Simulation summary

r2SCAN meta-GGA gives NiRuMo$_{2}$ (space group #65) an atomic volume of 13.8 Å3/atom.
r2SCAN meta-GGA gives NbCo$_{2}$Si$_{2}$ (space group #69) an atomic volume of 12.6 Å3/atom.
DFT (PBEsol) gives Li$_{6}$PO$_{5}$Cl (space group #216) an atomic volume of 10.7 Å3/atom.
DFT-LDA predicts that cadmium telluride (at 4 GPa) has an atomic volume of 30.3 Å3/atom. Measurements on CdTe (F-43m) at ambient pressure find a volume of 34.01 Å³/atom (diffraction).
HISS+SOC predicts that Zn$_{4}$PdSr (space group #216) has an atomic volume of 17.4 Å3/atom.
r2SCAN meta-GGA predicts that stannite SnZnAg$_{2}$Te$_{4}$ has an atomic volume of 32.2 Å3/atom.
DFT (PBEsol) gives Bi$_{3}$AuCu$_{2}$Ca$_{6}$ (space group #71) an atomic volume of 25.8 Å3/atom.
DFT-LDA predicts that Mg2ZnCd2O5 (space group Imm2) has an atomic volume of 13.2 Å3/atom.
r2SCAN meta-GGA gives ordered Ba$_{0.5}$Sr$_{0.5}$CO$_{3}$ (space group #11) an atomic volume of 14.6 Å3/atom.
HISS predicts that Mo$_{2}$W (space group #2) (-3% biaxial strain in the (010) plane) has an atomic volume of 15.0 Å3/atom.
PET-MAD-S 1.6 (machine-learned potential) predicts that Sn$_{2}$ZrO$_{6}$ (space group #162) has an atomic volume of 12.2 Å3/atom.
MACE-MPA-0 (machine-learned potential) gives Ba2SrS3 (space group Immm) an atomic volume of 31.9 Å3/atom.
HSE06 hybrid DFT predicts that L12 AgPt$_{3}$ (space group #221) (+2.4% biaxial strain in the (001) plane) has an atomic volume of 15.7 Å3/atom. As measured, unstrained AgPt3 (Pm-3m) has a volume of 14.83 Å³/atom (diffraction).
rVV10 predicts that ZrSnS$_{3}$Se (space group #8) has an atomic volume of 24.5 Å3/atom.
PBEsol+D3(BJ) predicts that SiAsH (space group #156) has an atomic volume of 17.5 Å3/atom.
vdW-DF-cx predicts that RuPt (space group P4/mmm) has an atomic volume of 14.3 Å3/atom.
SevenNet-0 (machine-learned potential) gives Cs4Sn3PbSb4 (space group P3m1) (-1.6% biaxial strain in the (10-10) plane) an atomic volume of 42.6 Å3/atom.
PET-OMat-S+D3(BJ) (machine-learned potential) gives ordered HgTeSe$_{1.5}$S$_{0.5}$ (space group #8) (-0.75% biaxial strain in the (001) plane) an atomic volume of 25.9 Å3/atom.
HSE06 hybrid DFT gives L12 Pd$_{3}$V (+1.5% uniaxial strain along [111]) (remark: not the ground state; doubtful) an atomic volume of 15.1 Å3/atom. In experiments on unstrained Pd3V (I4/mmm), the volume is 14.34 Å³/atom (diffraction).
HISS gives Sn2GePb5 (space group Pm) an atomic volume of 36.6 Å3/atom.
PET-MAD-S 1.6 (machine-learned potential) predicts that ordered BaAl$_{2}$Si$_{1.5}$Sn$_{0.5}$ (space group #115) has an atomic volume of 22.9 Å3/atom.
PET-MAD-S 1.6 (machine-learned potential) predicts that Y$_{4}$AsBiSb$_{2}$ (space group #65) has an atomic volume of 28.9 Å3/atom.
SOGGA predicts that VW$_{2}$B$_{4}$ (space group #71) has an atomic volume of 9.2 Å3/atom.
SevenNet-0 (machine-learned potential) predicts that GaCu$_{2}$Zr (space group #225) (-1.5% uniaxial strain along [111]) has an atomic volume of 15.3 Å3/atom.